## InSc$_{15}$Mg$_{8}$O$_{32}$ (R$\bar{3}$m)
PBE0 results
calculated band gap: 6.6 eV

## thortveitite-type Ca$_{2}$As$_{2}$O$_{7}$ (C2/m)
DD-r2SCANH with spin-orbit coupling results
calculated band gap: 7.8 eV

## Sn$_{2}$CaF$_{6}$ (P2$_{1}$/c)
HSE06 results
calculated band gap: 4.3 eV

## ReMo$_{8}$Sc$_{15}$O$_{48}$ (Fmm2)
HSEsol results
calculated band gap: 1.4 eV

## Nb$_{7}$CoBa$_{8}$O$_{28}$ (Cm)
HSEsol results
calculated band gap: 2.3 eV

## YSbSe3 (P21/m)
an optimally tuned hybrid with spin-orbit coupling results
calculated band gap: 1.5 eV

## AlMgLa$_{3}$SrO$_{8}$ (Amm2)
r2SCAN results
calculated band gap: 3.2 eV

## PbSrGeO$_{5}$ (C2/c)
r2SCAN results
calculated band gap: 1.9 eV

## rhombohedral Sb$_{2}$Se$_{3}$, start: HSE06
GW (G₀W₀@HSE06) results
calculated band gap: 0.4 eV
expt.: Sb2Se3 (phase not stated): band gap = 1.2 eV (direct, approximate value)

## CaGe (Cmcm)
r2SCAN+rVV10 results
calculated band gap: 0.0 eV

## ScBO$_{3}$ (C2/c)
DD-RSH-CAM results
calculated band gap: 8.1 eV

## Mn$_{4}$YLaSi$_{4}$ (P4/mmm)
r2SCAN results
calculated band gap: 0.0 eV

## Si$_{2}$CN$_{4}$ (Aea2)
HSE06 results
calculated band gap: 5.8 eV

## Zn$_{3}$Te$_{2}$Se (Cc)
r2SCANh results
calculated band gap: 2.3 eV

## Ga$_{32}$CaBa$_{7}$O$_{56}$ (C2)
HSE06 results
calculated band gap: 4.2 eV

## AlZnON (Pmc2$_{1}$)
r2SCANh results
calculated band gap: 3.3 eV

## hexagonal PrO$_{3}$H$_{3}$
HSE06 results
remark: 4f levels left out
calculated band gap: 5.4 eV

## BeCd$_{4}$Te$_{5}$ (I$\bar{4}$)
HSE06 results
calculated band gap: 1.9 eV

## Ba3P2 (I-42d)
HSE06 results
calculated band gap: 0.8 eV

## AgC6F5 (P-1)
r2SCAN+rVV10 results
calculated band gap: 3.2 eV

## ThSrP$_{2}$ (P6$_{3}$/mmc)
r2SCAN results
calculated band gap: 0.7 eV

## ordered Ge$_{0.75}$Si$_{0.25}$Te (R3m)
HSE06 results
calculated band gap: 0.4 eV

## ordered CdTe$_{0.8}$Se$_{0.2}$ (P3m1)
HSE06 results
calculated band gap: 1.1 eV
expt.: CdTe0.8Se0.2 (alloy, F-43m): band gap = 1.43 eV (photoluminescence)

## Sr-åkermanite (Sr2MgSi2O7) (P-421m)
HSE06 results
calculated band gap: 6.4 eV
expt.: optical gap = 7.29 eV (powder, 10 K, host exciton peak in synchrotron VUV excitation spectrum)

## Zn$_{16}$Cd$_{15}$CaSe$_{32}$ (I$\bar{4}$m2)
HSEsol results
calculated band gap: 1.8 eV

## PdN$_{6}$O$_{14}$ (P2$_{1}$/c)
r2SCAN results
calculated band gap: 0.9 eV

## ZrPdF$_{6}$ (R$\bar{3}$)
HSE06 results
calculated band gap: 4.4 eV

## Na$_{3}$AsSe$_{3}$ (P2$_{1}$3)
HSE06 results
calculated band gap: 2.9 eV

## Ti$_{24}$Hf$_{8}$N$_{32}$Cl (Amm2), ISPIN = 1
r2SCAN results
calculated band gap: 0.0 eV

## CdGeO$_{3}$ ilmenite
DD-r2SCANH with spin-orbit coupling results
calculated band gap: 4.5 eV

## ZrCuNaSe$_{3}$ (Cmcm)
HSE06 results
calculated band gap: 0.9 eV
expt.: ZrCuNaSe3 (Pnma): optical gap = 1.0 eV (at an unstated temperature, by diffuse reflectance, on a powder)

## CoSiO$_{3}$ orthopyroxene
r2SCAN results
calculated band gap: 1.4 eV